First-principles data

We ran WC on trigonal CuO₆Zn₅ (space group P3m1) and found that its magnetic moment is 0.00 μB per atom.

We ran r2SCAN on rhombohedral GeSnTe₂ (space group R3̄m) (remark: doubtful: the gap is so narrow that the bands may be crossed or inverted) and found that its calculated minimum vertical band gap is 0.139 eV.

When MoCrS4 (space group P-6m2) (+1.2% biaxial strain in the (0001) plane) is calculated with PBE+D3(BJ) (remark: without LO-TO splitting), the highest phonon wavenumber at q = 0 (without LO–TO splitting) is 493 cm^-1.

When an isolated sheet of ZrS₂ (zirconium disulphide) is calculated with MS2, the electron affinity is 5.24 eV.

We ran PBEsol on CsRbBr2 (space group P-3m1) and found that its heat of formation is -1.85 eV atom⁻¹.

We ran PBEsol on trigonal MoO₉W₂ (space group P3̄m1) (+1.5% uniaxial strain along [0001]) and found that its mean atomic volume is 13.7 A^3/atom.

We ran PBE on Sr2Hg2CTe (space group P-6) and found that its density of states within about 0.4 eV of the Fermi energy is 0.287 states/eV per atom.

When orthorhombic Al₂B₂Mo (space group Imm2) is calculated with PBE (remark: doubtful: it includes the strain energy of another functional's geometry), the heat of formation is 0.03 eV atom⁻¹.

We ran HSEsol on delafossite CuInO2 (space group R-3m) and found that its calculated minimum vertical band gap is 2.560 eV.

When monoclinic C₄NbTa₂Ti (space group Cm) (-1.5% biaxial strain in the (010) plane) is calculated with PBEsol, the largest Ti–ligand distance in the first coordination shell is 2.185 Å and the strain perpendicular to the (010) plane is 0.917 %.

When cubic Al₄Co₃Rh (space group Im3̄m) (-2.25% biaxial strain in the (110) plane) is calculated with PBE, the density of states within about 0.2 eV of the Fermi energy is 0.393 states/eV per atom and the avg. in-plane stress (+ = tension) is -9.807 GPa.

When cubic double perovskite Ba₂CaO₆Os (+2.25% biaxial strain in the (111) plane, other dimensions held) is calculated with PBEsol, the density of states within about 0.2 eV of the Fermi energy is 0.504 states/eV per atom, the spin polarization P close to the Fermi level is 72.26 %, the maximum site-projected spin moment is 1.182 μ_B, the strain energy is 11.21 meV per atom and the avg. in-plane stress (+ = tension) is 5.542 GPa.

We ran MACE-MPA-0 (machine-learned potential) on monoclinic AlAs₇In₆ (space group Cm) (+1.6% uniaxial strain along [100], other dimensions held) and found that its strain energy is 1.721 meV per atom and its stress along the uniaxial loading direction (positive for tension) is 1.182 GPa.

When rhombohedral AsLu₃Se₃ (space group R3m) is calculated with PET-OMat-S (machine-learned potential), the heat of formation is -1.47 eV atom⁻¹.

We ran r2SCAN on tetragonal BaCaF₄ (space group P4/mmm) and found that its mean atomic volume is 16.5 A^3/atom.

We ran HSEsol on stannite-type copper manganese tin sulfide (+1.5% biaxial strain in the (001) plane) and found that its maximum site-projected spin moment is 4.169 μ_B. Experimentally, Cu2MnSnS4 (I-42m) has an ordered moment of 4.28 μB (for Mn, at 2 K, by neutron diffraction, on a single crystal).

We ran PBEsol on an isolated sheet of Pt₃S₅Se (+0.75% biaxial strain in its plane) and found that its strain energy is 1.139 meV per atom and its average in-plane stress (tensile positive) is 0.808 N/m.

When tetragonal As₇In₈P (space group I4̄2m) (+1.5% biaxial strain in the (110) plane) is calculated with MACE-MPA-0 (machine-learned potential), the mean atomic volume is 29.8 A^3/atom.

When monoclinic Al₂GaInO₆ (space group Cm) is calculated with LAK, the calculated VBM–CBM gap is 3.85 eV.

When rock-salt lanthanum monophosphide is calculated with PBEsol (remark: without LO-TO splitting), the highest phonon wavenumber at q = 0 (without LO–TO splitting) is 169 cm^-1.

When orthorhombic GaN₃Sc₂ (space group Immm) (on the lattice of Sc2InN3) is calculated with PBE, the avg. NN distance rNN is 2.276 Å and the average Ga-site bond length (6 nearest neighbors) is 2.280 Å.

When HfZrN2 (space group C2/m) is calculated with PBEsol, the cell parameter a is 10.60 Å, the cell parameter along the b axis is 3.193 Å, the c-axis lattice parameter is 5.553 Å, the mass density is 10.69 g cm⁻³, the avg. NN distance rNN is 2.244 Å and the conventional unit cell angle β is 100.1 degrees.

When orthorhombic C₄Ti₂VZr (space group Pmmm) is calculated with GFN1-xTB (tight binding), the bulk modulus B is 248 GPa.

We ran PET-MAD-S 1.6 (machine-learned potential) on tetragonal BaIn₆Zr (space group P4/mmm) (-1% uniaxial strain along [001]) and found that its strain energy is 0.565 meV per atom and its stress along the uniaxial loading direction (positive for tension) is -0.673 GPa.